| crystal | symmetry | case | experiment | method | remark | calculated direct band gap [eV] |
|---|---|---|---|---|---|---|
| CuPt-ordered InAlP2 | R3m | at 0.5 GPa | Al0.5In0.5P (alloy, F-43m): smallest direct gap 2.69 eV (film, 5 K) | GW (G₀W₀@PBEsol) | - | 2.376 |
| ordered In<sub>0.75</sub>Al<sub>0.25</sub>P | Pmm2, #25 | - | In0.75Al0.25P (alloy, P63mc): band gap 2.05 eV (nanostructure, 300 K, cathodoluminescence) | PBE0@PBE | - | 2.566 |
| Pb2ZrSnO6 | P4mm | - | - | DFT (PBE) | - | 2.677 |
| InGaS3 | R32 | +0.8% biaxial strain in the (0001) plane | unstrained InGaS3 (P61): band gap 2.73 eV (imaging spectroscopic ellipsometry) | HSE06@PBE | - | 1.493 |
| GeBi<sub>2</sub>Sb<sub>2</sub>Te<sub>7</sub> | P3m1, #156 | biaxial ε<sub>∥</sub> = -1.5%, (0001) plane | - | HSE06@PBE | doubtful: the step to a band edge, which was taken from another method's bands, may not hold here | 0.510 |
| Sn4S7Se | P3m1 | +3% uniaxial strain along [0001] | - | PBE+D3(BJ) | - | 1.092 |
| ordered Cd<sub>0.5</sub>Zn<sub>0.5</sub>S<sub>0.75</sub>Te<sub>0.25</sub> | P3m1, #156 | - | - | HSEsol | - | 0.366 |
| BaSc<sub>2</sub>ZrO<sub>6</sub> | P4/mmm, #123 | fixed BaAl<sub>2</sub>ZrO<sub>6</sub> cell | - | HSE03 | - | 2.366 |
| Sn<sub>2</sub>BiTaO<sub>6</sub> | Pmm2, #25 | - | - | PBE0 | - | 3.268 |
| ordered W<sub>0.5</sub>Mo<sub>0.5</sub>SeTe | P-6m2, #187 | uniaxially strained by +2.25% along [1-100], zero transverse strain | - | LAK | - | 0.519 |
| beta-tin selenide | - | - | SnSe (Pnma): smallest direct gap 1.3 eV (bulk) | LDA (VWN) | doubtful: the k-points may have missed a band edge, or a crossing of bands | 0.468 |
| MgCaO<sub>2</sub> | R-3m, #166 | biaxial ε<sub>∥</sub> = +2%, (11-20) plane | - | PBE+D3 | - | 4.280 |